A neutral Ge-on-Si antisite in Ru4Ge3Si [R3] (32-atom cell) was studied in WC, where its calculated occupied-unoccupied gap equals 0.125 eV. Within DFT-PBEsol, a V_Si^× center in LaScSi2O7 [No. 5] (33-atom host supercell, chemical potentials taken from the elemental phases) (remark: doubtful: it includes the strain energy of another functional's geometry) is found to have an E_form of 12.4 eV. Within DFT (LDA), GeSi3C3Sn [No. 6] is found to have a volume per atom of 13 Å3/atom. Li3Cu2O4 [C2/m] was studied in PBE+D3, where its DOS within ~0.4 eV of E_F equals 0.208 states/eV per atom, its spin polarization near E_F equals 96.54 % and its largest atomic spin magnetic moment equals 0.400 Bohr magnetons. Within rVV10, the (110) surface of rock-salt TiN [Fm-3m] (9.0 Å film) is found to have a vacuum work function of 3.4 eV. As measured, TiN (Fm-3m) has a work function of 3.75 eV. Within DFT-PBEsol, a Cl_O center (site 3 of 3) in Ta2O5 [No. 59] (5% Cl doping) is found to have a calculated largest gap near E_F of 2.238 eV and a calculated occupied-unoccupied gap of 0.000 eV. In experiments on undoped Ta2O5 (phase not stated), the band gap is 3.9 eV. LiVF4 [No. 88] was studied in DFT-PBEsol, where its lattice parameter a equals 4.841 angstrom, its unit-cell edge length c equals 9.707 angstrom, its density equals 3.909 g/cm3, its nearest-neighbor distance averaged over all atoms equals 1.944 angstrom and its shortest nearest-neighbor distance equals 1.930 angstrom. Within DFT (LDA), zincblende SiGe(110) [No. 216] (slab thickness 15.9 Å, H-passivated) is found to have an ionisation energy of 4.4 eV. Within DFT-r2SCAN, β-CsCrCl3(100) (t_film = 12.4 Å) (remark: not the ground state) is found to have a γ_surf of 0.1 J m-2. TiPdGe [No. 189] was studied in SevenNet-0 (machine-learned potential), where its volume per atom equals 16 Å3/atom. Experimentally, TiPdGe (P-62m) has a volume of 15.52 Å³/atom (293 K, diffraction). Within DFT-PBEsol, In4Al4AsN7 [P3m1] is found to have a volume per atom of 14 Å3/atom. The (110) surface of chalcopyrite AgInSe2 [I-42d] (4.3 Å film) was studied in DFT (LDA), where its electron affinity (EA) equals 4.2 eV. Within PET-OMat-S (machine-learned potential), FePd(11-20) [No. 166] (t_film = 6.8 Å) is found to have a γ_surf of 1.7 J m-2. NbWMo(010) [No. 42] (t_film = 4.6 Å) was studied in PET-OMat-S (machine-learned potential), where its γ_surf equals 2.6 J m-2. Within rev-vdW-DF2, a Si_Ga center in GaBP2 [No. 160] (1/7 substitution) (remark: doubtful) is found to have an energy of substitution of 0.6 eV. CuSn4(110) [No. 68] (t_film = 5.7 Å) was studied in DFT-PBEsol (remark: doubtful: it includes the strain energy of another functional's geometry), where its γ_surf equals 0.6 J m-2.